[LDA] TiVGe2 [P4/mmm]: volume = 15.5 Å³/atom
[LDA+SOC] L12 TiPd3 [Pm-3m]: formation energy = -0.68 eV/atom; vs experiment: TiPd3 (P63/mmc): formation enthalpy -260 kJ/mol (powder, direct synthesis calorimetry)